First-principles data

According to GW (G0W0@PBE), potassium thallium chloride (KTlCl<sub>2</sub>) (P-3m1) has a computed direct band gap of 5.666 eV.

According to HSEsol, BaCd<sub>2</sub>CTe (P3m1) has a computed direct band gap of 0.522 eV.

At the HSE03 level, Mg4As2O9 (P-3) (at 8 GPa) shows a computed direct band gap of 3.087 eV.

At the DFT-HSE06 level, Zn<sub>2</sub>NCl (P3m1) (+1% equibiaxial strain in (0001)) shows a computed direct band gap of 1.140 eV. In the lab, unstrained Zn2NCl (Pna21) shows a band gap of 3.21 eV.